Simulation summary

DFT (PBEsol) predicts that Co3Ga2Ge (Cmmm) (no spin) has an atomic volume of 11.6 A^3/atom.

r2SCAN meta-GGA gives ordered Mg0.4Zn0.6S0.6Te0.4 (R3m, no. 160) a formation energy per atom of -1.03 eV/atom.

HSE06 hybrid DFT predicts that InSiO3 (P-31m, no. 162) has a calculated Eg of 3.31 eV.

DFT (PBEsol) gives SnHg5S6 (P2/m) a density of states within about 0.4 eV of the Fermi energy of 0.224 states/eV per atom.

r2SCAN meta-GGA predicts that SrCd2YTe4 (Cmmm, no. 65) has an atomic volume of 31.9 A^3/atom.

GFN1-xTB (tight binding) gives W3ReS8 (P-6m2, no. 187) (+1.5% biaxial strain in (0001), no Poisson relaxation) (remark: doubtful: it relaxed to a cell whose proportions differ from the given one's by over 8%) a density of states within about 0.4 eV of the Fermi energy of 0.185 states/eV per atom, a strain energy per atom of 5.247 meV per atom and a mean in-plane stress (negative in compression) of 3.285 GPa.

PET-OMat-S (machine-learned potential) gives AlB2-type WB2 an elastic constant C44 of 107.8 GPa, a polycrystalline Poisson's ratio ν (Hill average) of 0.314, a speed of sound (longitudinal, polycrystalline) of 5.710 km/s, an aggregate shear-wave velocity VS of 2.974 km/s and a Debye temperature ΘD from the average sound velocity of 477.8 K.

r2SCAN meta-GGA predicts that ordered In0.5Ga0.5BAs2 (Cm, no. 8) (at a pressure of 5 GPa) has a lattice constant a of 12.16 Å, a cell length b of 3.647 Å, a c of 6.594 Å, a theoretical density of 5.814 g cm⁻³, a mean NN distance of 2.171 Å and a shortest bond length from Ga to its first coordination sphere of 2.386 Å.

DFT-LDA gives ordered Ge0.875Si0.125C (R3m, no. 160) (at a pressure of 1 GPa) a density of states within about 0.4 eV of the Fermi energy of 0.153 states/eV per atom.

PBEsol+DMFT gives MnFe4PdNi2 (Pmmm) a largest long-lived d-shell local moment in the paramagnetic state of 3.158 Bohr magnetons and a highest instantaneous on-site magnetic moment of the d electrons of 3.428 Bohr magnetons.

r2SCAN meta-GGA predicts that Y2Ni8SiGe (Immm) has a density of states within about 0.4 eV of the Fermi energy of 0.621 states/eV per atom.

HSE06+D3 gives Sc2H2FBr3 (P3m1, no. 156) (remark: doubtful: two programs disagree under rev-vdW-DF2) a hole conductivity effective mass (directional harmonic mean) of 1.350 m_0.

rSCAN predicts that L12 FePd3 (non-spin-polarized) has a density of states within about 0.4 eV of the Fermi energy of 2.098 states/eV per atom and a ΔE relative to the FM-initialized calculation of 2306 meV per Fe atom.

DFT (PBEsol) gives Cd4HgS4Te (Imm2) a Debye temperature ΘD from the average sound velocity of 189.2 K.

HSE06 hybrid DFT gives Cu5Au5Sn2 (P2) (at 2.5 GPa) a calculated Eg of 0.00 eV.

evGW0@PBEsol predicts that an isolated sheet of WMo2S6 has a calculated Eg (direct) of 2.747 eV.

HSE06 hybrid DFT predicts that ordered Cd0.25Hg0.75Te (I-42m, no. 121) has a formation energy per atom of -0.36 eV/atom.

HSE06 hybrid DFT predicts that rock-salt GaN (Fm-3m, no. 225) ((110) in-plane biaxial strain of +1.5%) has an atomic volume of 9.5 A^3/atom. In the lab, unstrained GaN (P63mc) shows a volume of 11.52 Å³/atom (diffraction).

PET-OMAD-S (machine-learned potential) gives Ti3NbC2N2 (R-3m, no. 166) (remark: without LO-TO splitting) a maximum zone-center phonon frequency (no LO-TO splitting) of 690 1/cm.

DFT (PBEsol) gives o-Ni4B3 (at a pressure of 9 GPa) an atomic volume of 7.9 A^3/atom. In experiments on Ni4B3 (Pnma) at ambient pressure, the volume is 8.36 Å³/atom (diffraction).

PET-OMat-S (machine-learned potential) predicts that Ti3Co4Ag (P3m1) has a formation energy per atom of 0.15 eV/atom.

PET-OMat-S (machine-learned potential) predicts that AuCuZn2 (Pmmn, no. 59) ((001) in-plane biaxial strain of -1.6%) has an atomic volume of 14.5 A^3/atom. Experiment gives unstrained AuCuZn2 (Fm-3m) a volume of 14.38 Å³/atom (diffraction).

MACE-MPA-0 (machine-learned potential) gives Al2Co (I41/amd, no. 141) a formation energy per atom of -0.36 eV/atom.

r2SCAN+D3(BJ) predicts that ordered Al0.25Ga0.75Te0.75Se0.25 (Cm, no. 8) ((001) in-plane biaxial strain of -1%) has a calculated Eg (direct) of 1.381 eV.